First-principles data

intermetallic InLuZn [P-62m, #189] was studied in r2SCAN (remark: without LO-TO splitting), where its highest phonon wavenumber at q = 0 (without LO–TO splitting) equals 192 1/cm.
Within WC, MgPb5SSe5 [P2/m, #10] (+3% biaxial strain in the (001) plane) is found to have a calculated smallest valence-to-conduction band gap at the same k-point of 0.376 eV.
Within SCAN+rVV10, monoclinic indium germanate is found to have an average volume per atom of 12.9 Å³ per atom. As measured, it has a volume of 12.54 Å³/atom (diffraction).
intermetallic W3MoRu2 [Cmmm, #65] was studied in HISS, where its D(E) averaged from about 0.2 eV below to about 0.2 eV above EF equals 0.538 states/eV per atom.
the scandium copper sulfide ScCu5S [P4/mmm, #123] was studied in SevenNet-l3i5 (machine-learned potential), where its E_f equals -0.07 eV atom⁻¹.
Within r2SCAN, Ca6Si2SO [C2/m, #12] is found to have an average volume per atom of 24.3 Å³ per atom.
Within PBEsol, NiSi2 [Fm-3m] (-2.25% biaxial strain in the (110) plane, other dimensions held) (remark: without LO-TO splitting) is found to have a highest phonon wavenumber at q = 0 (without LO–TO splitting) of 370 1/cm.
Hf4Ta4Se3S [I4mm] was studied in optB88-vdW (remark: doubtful: it includes the strain energy of another functional's geometry), where its E_f equals -0.83 eV atom⁻¹.
Within HSE06, the magnesium palladium oxide Mg2PdO4 [Cmmm, #65] is found to have an E_f of -1.79 eV atom⁻¹.
intermetallic SrInZn2Ga [Imm2, #44] was studied in r2SCAN, where its ρ(300 K) equals 15.1 μΩ cm.
Au6Ag [P4/mmm] was studied in r2SCAN+rVV10, where its average volume per atom equals 18.5 Å³ per atom.
Within HSE06+D3(BJ), ScBrI2 [Cm, #8] is found to have an average volume per atom of 40.0 Å³ per atom.